DFT results

According to r2SCAN meta-GGA, HoNiO3 in Pnma has a ratio of the second-greatest to the greatest of the three principal plasma energies of 0.98, a share of sunlight that a flat surface absorbs of 72 %, a transmittance of daylight through a film 10 nm thick of 60 %, a plasmonic quality −ε1/ε2 at 633 nm of 0.00, a reflectance at 633 nm of 21 % and a contrast of the reflectance between polarisations at 633 nm of 4 points. At the r2SCAN meta-GGA level, rhombohedral scandium nitride Sc5N4(0001) surface in R-3m shows a work function of 4.75 eV. According to r2SCAN meta-GGA, orthorhombic Ba-Ag-Al compound BaAg3Al5(010) surface in Cmcm has a work function of 3.78 eV. According to r2SCAN meta-GGA, orthorhombic tungsten molybdenum manganese boride WMo2MnB4 in Imm2 has a density of 9.90 g/cm³, an energy above competing phases of 10 meV/atom, a cohesive energy of 6.37 eV/atom and a states at Fermi level of 0.31 per eV per atom. At the phonons alone in r2SCAN, at 300 K level, cubic Dy-Al compound DyAl2 in Fd-3m shows a mean free path of electrons at 300 K in r2SCAN of 5.8 nm. At the r2SCAN+U, for the best-conducting or the mean polarisation level, tetragonal lithium nickel oxide LiNi4O5 in I4/m (wavelength: 633, thickness: 10) (remark: above a zero of ε1 at 0.18 eV that is too damped to count) shows an energy of the lowest plasmon for the best-conducting or the mean polarisation of 2.15 eV. According to r2SCAN meta-GGA, ZnAl2O4 spinel in Fd-3m has a lattice thermal conductivity in its best direction at 300 K by the Boltzmann equation in r2SCAN of 29.19 W/(m K). At the r2SCAN meta-GGA level, orthorhombic CaFLiO6Ta2 in Imma shows a net magnetic moment of 0.00 μB per atom. According to r2SCAN meta-GGA, hexagonal strontium gallium oxide SrGa12O19 in P63mc has a formation energy of -2.17 eV per atom. At the r2SCAN, for the best-conducting or the mean polarisation level, orthorhombic AsOY2 in Pmmn shows a photon energy at which transitions between bands give an ε2 of 1 for the best-conducting or the mean polarisation of 0.85 eV and an energy of the lowest plasmon for the best-conducting or the mean polarisation of 0.82 eV. At the Boltzmann equation in the hybrid HSE06 level, orthorhombic calcium oxide CaO3 in Aea2 shows a share of the lattice thermal conductivity that is tunnelling between modes at 300 K by the Boltzmann equation in HSE06 of 12.71 %, a ratio of the best direction's lattice thermal conductivity to the worst's at 300 K by the Boltzmann equation in HSE06 of 1.07, a lattice thermal conductivity in its worst direction at 300 K by the Boltzmann equation in HSE06 of 3.07 W/(m K), a mean width of the phonons, as a share of their frequency, in HSE06 at 300 K of 6.4 % and a mean lattice thermal conductivity in HSE06 at 300 K of 3.14 W/(m K). At the HSE06 hybrid DFT level, olivine-type Mn2S4Si in Pnma shows a theoretical band gap of 2.52 eV. At the r2SCAN meta-GGA level, tetragonal lutetium copper oxide LuCu2O4 in I41/a shows a theoretical band gap of 0.36 eV. At the HSE06 hybrid DFT level, rutile FeF2 in P42/mnm (temperature: 300) (remark: without scattering by spins) shows a lattice thermal conductivity in its best direction at 300 K by the Boltzmann equation in HSE06 of 10.61 W/(m K), a mean lattice thermal conductivity with one isotope of each element at 300 K by the Boltzmann equation in HSE06 of 8.78 W/(m K), a lattice thermal conductivity along a at 300 K by the Boltzmann equation in HSE06 of 7.84 W/(m K), a lattice thermal conductivity along b at 300 K by the Boltzmann equation in HSE06 of 7.84 W/(m K) and a lattice thermal conductivity along c at 300 K by the Boltzmann equation in HSE06 of 10.61 W/(m K). At the DFT (PBEsol) level, the (102) surface of Y3RuGe2 in Pnma shows a surface energy of 1.23 J/m². According to r2SCAN meta-GGA, beta-B2O3 has a net magnetic moment of 0.00 μB per atom. According to harmonic phonons in HSE06 (with PBEsol+U's Born charges), YVO3 in Pnma has a mean phonon frequency by HSE06 of 361 cm⁻¹, a zero-point energy by HSE06 of 67.2 meV per atom, a lowest phonon among the waves that double the cell (negative if imaginary) by HSE06 of 79 cm⁻¹, a top of the phonon spectrum by HSE06 of 697 cm⁻¹, a root-mean-square displacement of O along one axis at 0 K by HSE06 of 0.0534 Å and a mean force constant of O by HSE06 of 200 N/m. According to r2SCAN meta-GGA, tetragonal cesium rubidium oxide Cs2Rb4O in I4/mmm (remark: the magnetic order is undecided) has a largest atomic moment of 0.02 μB, a magnetisation of 0.01 T and a size of the spin polarisation at Fermi level of 3 %. According to r2SCAN meta-GGA, TaAs6O12 in R-3 has a net magnetic moment of 0.00 μB per atom. At the r2SCAN meta-GGA level, monoclinic zinc tin oxide Zn2Sn3O8 in C2/m shows a shear modulus of 54 GPa and a Young's modulus of 144 GPa. According to Boltzmann equation in r2SCAN+rVV10, with Na's mass set to 6.9, orthorhombic potassium sodium aluminum arsenide K2NaAlAs2 in Ibam (temperature: 300, mass of: Na, mass: 6.9) has a share of the lattice thermal conductivity that is tunnelling between modes at 300 K by the Boltzmann equation in r2SCAN, with one element's mass changed of 5.00 %, a share of the heat-carrying phonons' scattering that is by four-phonon collisions at 300 K by the Boltzmann equation in r2SCAN, with one element's mass changed of 12.0 %, a free path beyond which half of the heat is carried at 300 K by the Boltzmann equation in r2SCAN, with one element's mass changed of 19.8 nm, a lattice thermal conductivity along a at 300 K by the Boltzmann equation in r2SCAN, with one element's mass changed of 2.47 W/(m K), a lattice thermal conductivity along b at 300 K by the Boltzmann equation in r2SCAN, with one element's mass changed of 1.48 W/(m K) and a lattice thermal conductivity along c at 300 K by the Boltzmann equation in r2SCAN, with one element's mass changed of 3.99 W/(m K). According to r2SCAN meta-GGA, the (111) surface of Y2Ni2In in Cmmm (no spin) has a work function of 3.59 eV. According to r2SCAN meta-GGA, PdTl2 in I4/mcm has a bulk modulus of 66 GPa. At the r2SCAN+U level, O3-NaCoO2 in R-3m shows a formation energy of -1.53 eV per atom. According to r2SCAN meta-GGA, tetragonal tantalum niobium boride TaNb2B2(001) surface in P4/mbm has a surface energy of 3.64 J/m². According to HSE06 hybrid DFT, monoclinic AsGeN3 in P21 has a net magnetic moment of 0.00 μB per atom. At the r2SCAN meta-GGA level, Sm2MnRhO6 in P-1 (remark: 4f moments left out) shows a largest atomic moment of 3.18 μB, a magnetisation of 0.00 T and a lead of parallel spins over the best other order of -11 meV per magnetic atom. According to r2SCAN meta-GGA, La2Zr2O5S2 in I4/mmm has a volume of 18.0 Å³ per atom. According to r2SCAN meta-GGA, rhombohedral magnesium gallium selenide Mg3Ga2Se6 in R3 has a density of 3.90 g/cm³, an energy above competing phases of 44 meV/atom and a cohesive energy of 3.45 eV/atom. At the HSE06 hybrid DFT level, orthorhombic barium lutetium oxide BaLu2O4 in Pnma shows a theoretical band gap of 4.69 eV. At the r2SCAN+rVV10 with the gap of HSE06, with independent particles level, tetragonal AsBiO4 in I41/a shows a film's extinction coefficient k at 365 nm of 0.00 and a film's refractive index n at 365 nm of 2.35. Experiment gives Ag2SO4 (Fddd) a volume of 13.40 Å³/atom (diffraction). According to r2SCAN meta-GGA, Ag2SO4 in Fd-3m has a volume of 12.5 Å³ per atom.